{"compound": "MnRu2O6", "space_group": "P-31m", "method": "r2SCAN+U", "enthalpy of formation [eV atom⁻¹]": -1.42}
{"compound": "Hf₂VN₃", "space_group": "Immm", "method": "r2SCAN meta-GGA", "magnetic moment [Bohr magnetons per atom]": 0.36}
{"compound": "K₂MnO₃", "space_group": "Imma", "method": "r2SCAN+U", "average volume per atom [Å^3/atom]": 15.8}
{"compound": "HfZrCl₈", "space_group": "P2", "method": "r2SCAN+rVV10", "enthalpy of formation [eV atom⁻¹]": -2.17}
{"compound": "LaBO2F2", "space_group": "C2", "method": "r2SCAN+rVV10", "enthalpy of formation [eV atom⁻¹]": -3.66}
{"compound": "NaMg₄Ag₅", "space_group": "P4/m", "system": "ISPIN = 1", "method": "r2SCAN meta-GGA", "enthalpy of formation [eV atom⁻¹]": -0.14}
{"compound": "Sr2Mn2OSe2F2", "space_group": "I4/mmm", "method": "r2SCAN meta-GGA", "average volume per atom [Å^3/atom]": 18.0}
{"compound": "KLiS2O7", "space_group": "P1", "system": "gap: HSE06, wavelength: 589, thickness: 500", "method": "r2SCAN with independent particles and HSE06's gap, at 589 nm", "refractive index at 589 nm (for photon energies below the direct gap)": 1.51, "birefringence at 589 nm (if below the direct band gap)": 0.010}
{"compound": "Ba₂PdUO₆", "space_group": "I4/m", "method": "HSE06 hybrid DFT", "theoretical energy band gap [eV]": 2.74}
{"compound": "La₂AlGe₂", "space_group": "Amm2", "method": "r2SCAN meta-GGA", "enthalpy of formation [eV atom⁻¹]": -0.84}
{"compound": "Co₇Ni", "space_group": "P6₃/mmc", "method": "r2SCAN meta-GGA", "average volume per atom [Å^3/atom]": 10.7}
{"compound": "GeTa₄O₁₂", "space_group": "I4̄", "method": "PET-OMAD, quasi-harmonic to first order (on a structure that the potential relaxed and DFT didn't)", "orientationally averaged coefficient of linear thermal expansion α at 300 K from a machine-learned interatomic potential [ppm/°C]": 1.7, "mean linear thermal expansion coefficient from 300 to 1000 K predicted by a machine-learning potential [ppm/°C]": 2.7, "average Grüneisen parameter at 300 K from a machine-learning potential": 0.29, "lattice thermal expansion coefficient (1/a)(da/dT) at 300 K with an ML potential [ppm/°C]": 2.7, "coefficient of thermal expansion in the b direction at 300 K calculated with a machine learning interatomic potential [ppm/°C]": 2.7, "α_c (300 K, MLIP) [ppm/°C]": -0.5}
{"compound": "CsAu₄Sb₂", "space_group": "Pbam", "method": "r2SCAN+rVV10", "magnetic moment [Bohr magnetons per atom]": 0.00}
{"compound": "LiVMoF₆", "space_group": "R3", "method": "r2SCAN+U", "enthalpy of formation [eV atom⁻¹]": -2.93}
{"compound": "Li2Ni3Al7", "space_group": "P-3m1", "method": "DFT (PBE)", "enthalpy of formation [eV atom⁻¹]": -0.35}
{"compound": "Sr2BN2I", "space_group": "P-6m2", "method": "r2SCAN+rVV10", "average volume per atom [Å^3/atom]": 23.1, "experimental value": "Sr2BN2I (P21/m): volume 23.97 Å³/atom (diffraction)"}
{"compound": "RbAlF4", "space_group": "P4/mmm", "method": "r2SCAN+rVV10", "shear modulus G [GPa]": 38, "Young's modulus E [GPa]": 97}
{"compound": "B2 cadmium sulfide", "method": "DFT (PBE)", "average volume per atom [Å^3/atom]": 19.8, "experimental value": "CdS (F-43m): volume 24.81 Å³/atom (diffraction)"}
{"compound": "perovskite NdLuO₃", "method": "DFT (PBE)", "enthalpy of formation [eV atom⁻¹]": -3.39}
{"compound": "CsSmZnTe3", "space_group": "Cmcm", "method": "DFT (PBE)", "mass density [g/cm3]": 5.24, "decomposition energy (negative if stable) [meV per atom]": -18, "experimental value": "density 5.575 g/cm³ (orthorhombic, 153 K, calculated from X-ray cell)"}
{"compound": "CsCl-type SrCd", "method": "r2SCAN meta-GGA", "theoretical energy band gap [eV]": 0.00}
{"compound": "Ag₂Te₄IBr", "space_group": "C2", "method": "an optimally tuned hybrid (PBE-based)", "tuned fraction of short-range exact exchange [%]": 38.1, "quadratic spread of the Wannier function used to tune the functional [Å²]": 2.48}
{"compound": "α-strontium phosphate", "method": "r2SCAN+rVV10", "enthalpy of formation [eV atom⁻¹]": -3.23, "experimental value": "formation enthalpy -987.3 kcal/mol, or -3.293 eV/atom (298 K)"}
{"compound": "NaIrPb", "space_group": "P4/nmm", "method": "r2SCAN meta-GGA", "magnetic moment [Bohr magnetons per atom]": 0.00}
{"compound": "AcNbO₄", "space_group": "I4₁/a", "method": "r2SCAN meta-GGA", "ion-clamped dielectric constant (r²SCAN)": 4.02}
{"compound": "KPbNbTcO₆", "space_group": "F4̄3m", "method": "HSE06+D3", "magnetisation μ_0M [T]": 0.00}
{"compound": "LiFe₆PdN₂", "space_group": "P4/mmm", "method": "r2SCAN meta-GGA", "highest magnetic moment on any atom [μ_B]": 3.03, "magnetisation μ_0M [T]": 1.76, "abs(P(E_F)) [%]": 63, "FM stabilisation energy against the most favourable competing order [meV per magnetic atom]": 28}
{"compound": "Sc2AlGe2", "space_group": "C2/m", "method": "r2SCAN meta-GGA", "mass density [g/cm3]": 4.73, "decomposition energy (negative if stable) [meV per atom]": 58, "crystal binding energy relative to isolated atoms [eV atom⁻¹]": 4.56, "DOS at E_F [per eV per atom]": 0.33}
{"compound": "Cs₅AgS₂", "space_group": "Imm2", "method": "DFT (PBE)", "average volume per atom [Å^3/atom]": 54.7}
{"compound": "Ba2MgIrO6", "space_group": "Fm-3m", "method": "HSE06 hybrid DFT", "theoretical min. direct gap [eV]": 1.76}
{"compound": "Th6Rh16Si7", "space_group": "Fm-3m", "method": "the learned potential PET-MAD, at its own relaxed structure and not DFT's", "equilibrium volume predicted by a machine-learned interatomic potential [Å^3/atom]": 16.58, "MLIP formation energy (MLIP-relaxed structures) [eV atom⁻¹]": -0.985, "formation energy with respect to competing phases, with relaxations and energies from the same ML interatomic potential [meV per atom]": 99}
{"compound": "Rh₄Pd₂Hg₇Pb₅", "space_group": "Cm", "method": "r2SCAN+rVV10", "bulk modulus B_0 [GPa]": 88}